DFT results

formula; symmetry; case; functional; remark; result; experimental value
WMoO4; Cmmm; -1.5% uniaxial strain along [010]; DFT-PBE; -; "lattice constant a 7.007 Å; lattice constant b 6.938 Å; lattice constant c 2.735 Å; density 8.586 g/cm³; mean distance to the nearest neighbour 1.966 Å; shortest distance from W to its first shell of neighbours 1.960 Å"; -
InGa2Al2N5; R3m; -1.6% biaxial strain in the (11-20) plane; DFT-r2SCAN; -; volume 11.6 Å³/atom; -
LiScSTe; Pmm2; -; PET-OMat-S (machine-learned potential); -; "shear modulus (Hill average) 30.38 GPa; Young's modulus (Hill average) 75.87 GPa; Poisson's ratio (Hill average) 0.249; longitudinal speed of sound in a polycrystal 4.847 km/s; transverse speed of sound in a polycrystal 2.803 km/s; elastic Debye temperature 327.1 K"; -
3R-NbS₂; -; -; PET-OMAD-S (machine-learned potential); doubtful: it includes the strain energy of another functional's geometry; energy of formation -1.12 eV/atom; NbS2 (phase not stated): formation enthalpy -356 kJ/mol (298.15 K)
monoclinic AgNaO₂; C2/m; -; vdW-DF-C09; -; lowest optical phonon at the zone centre (negative if imaginary) 165.1 cm⁻¹; -
trigonal ordered W₀.₁₂₅Mo₀.₈₇₅N; P3m1; biaxially strained by +1% in the (0001) plane; MACE-MPA-0 (machine-learned potential); -; volume 10.1 Å³/atom; -
gamma-InSe; R3m; +3% uniaxial strain along [0001]; optB88-vdW; -; "energy relative to the unstrained cell 2.177 meV/atom; uniaxial stress, positive in tension 0.711 GPa"; -
monoclinic GeSi₂O₆; C2; -; DFT-r2SCAN; doubtful; hole mass (harmonic mean over directions) 3.550 m_e; -
InGaNAs; P3m1; -; PBE+D3(BJ); -; volume 19.1 Å³/atom; -
TaW; Cmme; -0.5% biaxial strain in the (100) plane; DFT-r2SCAN; -; "longest distance from Ta to its first shell of neighbours 3.292 Å; strain normal to the (100) plane 0.488 %"; -
γ-Ni; -; ISPIN = 1; DFT (LDA); -; "lattice constant a 3.418 Å; density 9.765 g/cm³; mean distance to the nearest neighbour 2.417 Å"; "Ni (Fm-3m): a = 3.52 Å; Ni (cubic, Fm-3m): density 8.9 g/cm³ (293 K)"
rhombohedral SnPbSeTe; R3m; biaxially strained by -3.6% in the (0001) plane, cell otherwise fixed; DFT-PBE; -; "energy relative to the unstrained cell 27.85 meV/atom; mean in-plane stress, positive in tension -4.148 GPa"; -
orthorhombic ordered Zr₀.₅Ti₀.₅Si₂; Amm2; biaxially strained by -1.2% in the (001) plane; SevenNet-0 (machine-learned potential); -; volume 15.6 Å³/atom; -
InTlS₂-III; P6₃/mmc; biaxially strained by -1% in the (112̄0) plane; MACE-MPA-0 (machine-learned potential); -; lowest optical phonon at the zone centre (negative if imaginary) 30.69 cm⁻¹; -
orthorhombic ordered GaAs₀.₅Sb₀.₅; Pmm2; biaxially strained by -2.4% in the (100) plane; DFT-PBE; -; "energy relative to the unstrained cell 11.69 meV/atom; mean in-plane stress, positive in tension -2.843 GPa"; -
hexagonal MoP; P6₃/mmc; uniaxially strained by -1.5% along [11̄00]; DFT-PBEsol; -; volume 14.0 Å³/atom; unstrained MoP (P-6m2): volume 14.35 Å³/atom (diffraction)
HfSn3S8; C2/m; +1.5% biaxial strain in the (100) plane; MACE-MPA-0+D3(BJ) (machine-learned potential); -; "energy relative to the unstrained cell 5.106 meV/atom; mean in-plane stress, positive in tension 2.398 GPa"; -
CuPt-ordered Ga₀.₅Al₀.₅As; -; uniaxial ε_[0001] = +1.5%, ε_⊥ = 0; GFN1-xTB (tight binding); -; "energy relative to the unstrained cell 1.742 meV/atom; uniaxial stress, positive in tension 1.595 GPa"; -
Hf2ZrNbO8; P-4m2; +2.4% biaxial strain in the (001) plane; DFT-PBEsol; -; "energy relative to the unstrained cell 22.01 meV/atom; mean in-plane stress, positive in tension 13.55 GPa"; -
monoclinic ordered Sc₀.₄In₀.₄Al₀.₂N; Cm; -; DFT-PBE; -; mean electron mass 0.57 m_e; -
ZnSnO2; P4mm; -; DFT-HSE06; -; calculated band gap 2.23 eV; -
tetragonal AlLiO₂; I4/mmm; at 8 GPa; PBE+D3(BJ); -; calculated band gap 1.61 eV; -
monoclinic Sn₂Mg₂GeO₈; C2/m; -; DFT-PBE; -; calculated band gap 2.05 eV; -
trigonal MoCrN₂; P3̄m1; constrained to the NbMoN₂ lattice; DFT-PBEsol; -; "mean distance to the nearest neighbour 2.158 Å; mean distance from the Cr site to its 6 nearest neighbours 2.130 Å"; -